Calculated properties

Calculations on Lu2O2Se [P-3m1] with DFT-r2SCAN yield a D_calc of 9.45 g cm⁻³, an energy above the convex hull of competing phases of -75 meV per atom and a crystal binding energy relative to isolated atoms of 6.72 eV atom⁻¹.

Calculations on Ni11CuIn2AlTe2 [I4mm] with DFT-r2SCAN yield a volume per atom of 13.8 Å3/atom.

With DFT-r2SCAN, we obtain for Ca2AcPI4 [P3m1] a bulk modulus B of 12 GPa.

With r2SCAN+rVV10, we obtain for NaAl2TaN4 [R-3m] a D_calc of 5.74 g cm⁻³ and a crystal binding energy relative to isolated atoms of 5.81 eV atom⁻¹.

With DFT-r2SCAN, we obtain for the (201) surface plane of ZrRuB [Pmma] a γ_surf of 2.81 J/m².

With DFT-r2SCAN, we obtain for La5Ge3 [C2/m] a D_calc of 6.21 g cm⁻³, a crystal binding energy relative to isolated atoms of 4.73 eV atom⁻¹ and an electronic DOS g(EF) of 0.891 per eV per atom.

Calculations on Sc9Bi5O5 [P4/n] (compare: mixture) with RPBE against the same mixture relaxed again yield a RPBE formation energy with respect to the mixture of competing phases of 32 meV per atom.

Calculations on RbVO2 [R-3m] with DFT-r2SCAN yield a max. atomic moment of 1.54 μB, a magnetic polarization J of 0.00 T and an E(lowest non-FM order) − E(FM) of -4 meV per magnetic atom.

Calculations on CuInSe2 [P2/m] with r2SCAN+rVV10 yield a bulk modulus B of 37 GPa. As measured, CuInSe2 (I-42d) has a bulk modulus of 75 GPa.

Calculations on the (103) surface plane of MgBeSe2 [I-42d] with DFT-r2SCAN yield a γ_surf of 0.66 J/m².

Calculations on ZrCu [P4/nmm] with DFT-r2SCAN yield a volume per atom of 17.3 Å3/atom.

Calculations on the (0001) surface of CsNb3O6 [P-62m] with r2SCAN+rVV10 (remark: may be polar) yield a γ_surf of 0.72 J/m².

Calculations on Hf6Mn7Cd8 [P-1] with DFT-r2SCAN yield a net spin moment of 0.46 μB per atom.

Calculations on the (20-1) surface plane of LiCaB9 [C2/m] with DFT-r2SCAN yield a work function φ of 3.72 eV.

With r2SCAN+rVV10, we obtain for GaAlGe2TeSe [R3m] a modulus of elasticity in shear of 23 GPa and a Young's modulus of 56 GPa.

Calculations on RbGeCl3 [P21/m] with r2SCAN+rVV10 yield a volume per atom of 29.6 Å3/atom. Experimentally, RbGeCl3 (P21/m) has a volume of 30.86 Å³/atom (diffraction).

With r2SCAN+U, we obtain for wolframite NiWO4 a max. atomic moment of 1.70 μB, a magnetic polarization J of 0.00 T and an E(lowest non-FM order) − E(FM) of -7.7 meV per magnetic atom. Experiment gives it an ordered moment of 2.25 μB (for Ni, by neutron diffraction, on a single crystal).

Calculations on MnGaO3 [C2/m] with DFT-r2SCAN yield a calculated energy band gap of 0.89 eV.

With DFT-r2SCAN, we obtain for K3Pt4Sn4 [I-43m] a D_calc of 8.13 g cm⁻³, an energy above the convex hull of competing phases of 25 meV per atom, a crystal binding energy relative to isolated atoms of 3.98 eV atom⁻¹ and an electronic DOS g(EF) of 0.29 per eV per atom.

With the study of a defect (r2SCAN, against HSE06's band edges, with one trapped carrier's self-interaction removed), we obtain for a B_{Ge} center in MgAl3GeN5 [Cmc21] a formation energy of the defect with the Fermi level at mid-gap, under growth conditions that favour it of 1.89 eV.

With DFT-r2SCAN, we obtain for Y3ThN3F2 [R3m] a calculated energy band gap of 0.00 eV.

With DFT-r2SCAN, we obtain for YPa3N6 [Ia-3] a net spin moment of 0.00 μB per atom.

Calculations on Al2GeSe4 [R-3m] with HSE06+D3 yield a calculated energy band gap of 1.56 eV.

With DFT-r2SCAN, we obtain for NaMoNi4Cu2 [I-4m2] a calculated energy band gap of 0.00 eV.

Calculations on CsNbTeO6 [P4122] with DFT-r2SCAN yield a net spin moment of 0.00 μB per atom.

Calculations on TlCuZn10S12 [Cm] with r2SCANh yield a calculated band gap including spin-orbit coupling of 1.31 eV, a D_calc of 4.52 g cm⁻³ and an energy above the convex hull of competing phases of 21 meV per atom.

Calculations on K6Fe6SnSi17O48 [P1] with r2SCAN+U yield a volume per atom of 14.8 Å3/atom.

With DFT-r2SCAN, we obtain for InHf4N3 [P63/mmc] a formation energy of -1.52 eV atom⁻¹.

With DFT-PBEsol, we obtain for LaPd2Ga3 [P6/mmm] a modulus of elasticity in shear of 52 GPa and a Young's modulus of 136 GPa.

With DFT-r2SCAN, we obtain for Mn2FeGa2Al [P4/nmm] a volume per atom of 13.7 Å3/atom.

Calculations on the (101) surface plane of HfZrIr2Sb2 [P-4m2] with DFT-r2SCAN (remark: may be polar) yield a γ_surf of 1.81 J/m².

Calculations on Ni2CuSb2 [P-6m2] with DFT-r2SCAN yield a D_calc of 8.62 g cm⁻³, an energy above the convex hull of competing phases of 299 meV per atom, a crystal binding energy relative to isolated atoms of 3.56 eV atom⁻¹ and an electronic DOS g(EF) of 0.57 per eV per atom.